DFT-PBEsol gives Zr₃Si₃N₈ (space group R3̄m) (lattice parameters set to Zr₃Ge₃N₈ values) a hole effective mass (harmonic mean over directions) of 0.631 m_0.
DFT-PBEsol predicts that WTiO4 (space group Pmn21) (at 2 GPa) has a D(E) averaged from about 0.4 eV below to about 0.4 eV above EF of 0.425 states/eV per atom.
PET-OMAD-S (machine-learned potential) predicts that Na4CuTl3 (space group P-4m2) has an incompressibility of 25 GPa.
DFT-PBE predicts that Hf2Sn2S7Se (space group Cm) (+2% uniaxial strain along [001]) has a calculated direct band gap of 0.145 eV.
DFT-PBEsol gives HfLi₄CO₆ (space group C2) a formation enthalpy of -2.23 eV atom⁻¹.
DFT-PBEsol predicts that CsCl-type HfPt has a D(E) averaged from about 0.4 eV below to about 0.4 eV above EF of 0.847 states/eV per atom.
PET-OMAD-S (machine-learned potential) gives B11 AgTi (space group P4/nmm) (-0.75% (001) biaxial strain) a cell volume per atom of 16.4 Å^3/atom. In experiments on unstrained AgTi (P4/mmm), the volume is 17.17 Å³/atom (diffraction).
DFT-PBEsol predicts that Co₃Ir (space group R3̄m) has a net magnetization of 1.37 Bohr magnetons per atom.